MACE-MPA-0 (machine-learned potential) predicts that Sn2Pb4P2O13 (Imm2) has an average volume per atom of 13 Å³/atom.
PET-MAD-S 1.6+D3(BJ) (machine-learned potential) gives Au3CsSbCl (P3m1) (remark: doubtful: it relaxed to a cell whose proportions differ from the given one's by over 8%) an average volume per atom of 30 Å³/atom.
SevenNet-l3i5+D3(BJ) (machine-learned potential) gives hexagonal La2O3 (P-3m1) (-2% uniaxial strain along [0001]) an average volume per atom of 16 Å³/atom. In the lab, unstrained La2O3 (Ia-3) shows a volume of 18.62 Å³/atom (diffraction).
LDA predicts that zinc blende ZnS (F-43m) has an average volume per atom of 19 Å³/atom. Experiment gives ZnS (F-43m) a volume of 19.84 Å³/atom (diffraction).
PBEsol predicts that the molybdenum nitride MoN (P63mc) has an average volume per atom of 11 Å³/atom.
LDA predicts that BiSrNO2 (I4/mcm) has an average volume per atom of 15 Å³/atom.
PBE gives Zr11VO24 (Pmm2) (+2% biaxial strain in the (001) plane) an average volume per atom of 12 Å³/atom.
PBEsol gives SnHfSrBaO6 (P4/nmm) an average volume per atom of 14 Å³/atom.
LDA gives InGaPAs (Pmm2) (+0.75% biaxial strain in the (001) plane) an average volume per atom of 24 Å³/atom.
PET-MAD-S 1.6 (machine-learned potential) predicts that Cu4Cl3Br (P3m1) (+2.4% uniaxial deformation along [1-100]) has an average volume per atom of 20 Å³/atom.
PET-OMat-S (machine-learned potential) gives CoCuAl intermetallic (F-43m) an average volume per atom of 14 Å³/atom.
PET-OMAD-S (machine-learned potential) gives InGa4AlP6 (Cm) (+1% biaxial strain in the (100) plane) an average volume per atom of 21 Å³/atom.
PBE predicts that the lead cadmium telluride PbCdTe2 (C2/m) has an average volume per atom of 32 Å³/atom.
PBE predicts that cubic GaSb has an average volume per atom of 30 Å³/atom.
rigid-ion Morse (force field) gives BaSrZrSnO6 (F-43m) (-1% biaxial strain in the (001) plane) an average volume per atom of 14 Å³/atom.
rev-vdW-DF2 predicts that SnGe3Se4 (Pm) (+1.5% biaxial strain in the (001) plane) has an average volume per atom of 25 Å³/atom.
MACE-MPA-0 (machine-learned potential) predicts that the strontium aluminum zirconium oxide SrAl2ZrO6 (I-42m) has an average volume per atom of 10 Å³/atom.
PBE gives SnGeO4 (Cmmm) an average volume per atom of 11 Å³/atom.
PBE predicts that the gadolinium aluminum carbide Gd3AlC (Pm-3m) has an average volume per atom of 24 Å³/atom.
PET-OMAD-S+D3(BJ) (machine-learned potential) gives CdI2-type HfS2 ((0001) in-plane biaxial strain of +1.5%) an average volume per atom of 21 Å³/atom.
PBE+U predicts that Li2AgMnO3 (P42/mnm) has an average volume per atom of 11 Å³/atom.
MACE-MPA-0 (machine-learned potential) gives the lithium gallium oxide LiGaO2 (P63/mmc) an average volume per atom of 11 Å³/atom. Measurements on LiGaO2 (Pna21) find a volume of 10.75 Å³/atom (diffraction).
PBE gives the ruthenium vanadium oxide RuV3O6 (R3m) an average volume per atom of 20 Å³/atom.
PBE gives AgScF4 (R-3m) an average volume per atom of 14 Å³/atom.
PBEsol gives W5Ge3 (P63/mcm) (-0.5% biaxial strain in the (10-10) plane) an average volume per atom of 15 Å³/atom.
SevenNet-0 (machine-learned potential) predicts that Nb2OC (Imm2) has an average volume per atom of 11 Å³/atom.
MACE-MPA-0 (machine-learned potential) gives Sc4BN5 (R-3m) an average volume per atom of 10 Å³/atom.
r²SCAN gives β-Zr (Im-3m) (external pressure of 1 GPa) an average volume per atom of 23 Å³/atom. When Zr (Im-3m) at ambient pressure is measured, the volume is 23.72 Å³/atom (diffraction).
LDA predicts that CuGaS2 (P4/mmm) has an average volume per atom of 15 Å³/atom. Experimentally, CuGaS2 (I-42d) has a volume of 18.75 Å³/atom (diffraction).
r²SCAN gives the mercury silver oxide HgAgO (F-43m) an average volume per atom of 17 Å³/atom.
PBEsol gives the tungsten molybdenum nitride W2Mo3N5 (P-6m2) an average volume per atom of 10 Å³/atom.
PBE gives HfZr3O8 (P-4m2) (+3% biaxial strain in the (001) plane) an average volume per atom of 12 Å³/atom.